DFT results

Calculations on L21 Co2MnGa with TPSS yield a calculated band gap of 0.00 eV. In experiments on it, the band gap is 0 eV (a metal, no gap).
Calculations on monoclinic Li4Ag4SeS3 [Cm, #8] with r2SCAN yield a calculated band gap of 1.27 eV.
Calculations on trigonal Al6As5Sb [P3m1, #156] (-1.5% (0001) biaxial strain) with HSE06 yield a calculated band gap of 0.91 eV.
Calculations on α-Li2O (+0.8% (110) biaxial strain) with r2SCANh yield a calculated band gap of 6.54 eV. When unstrained Li2O (Fm-3m) is measured, the band gap is 8.0 eV.
With HISS, we obtain for trigonal BaSrAg2As2 [P-3m1, #164] a calculated band gap of 0.80 eV.
Calculations on CaO2 [Pna21] (-2% biaxial strain in the (001) plane) with r2SCAN yield a calculated band gap of 4.21 eV.
With HSE12, we obtain for orthorhombic ScPd2 [Fddd, #70] a calculated band gap of 0.00 eV.
Calculations on Cs2PtSTe [Imm2] with HSE06 yield a calculated band gap of 2.02 eV.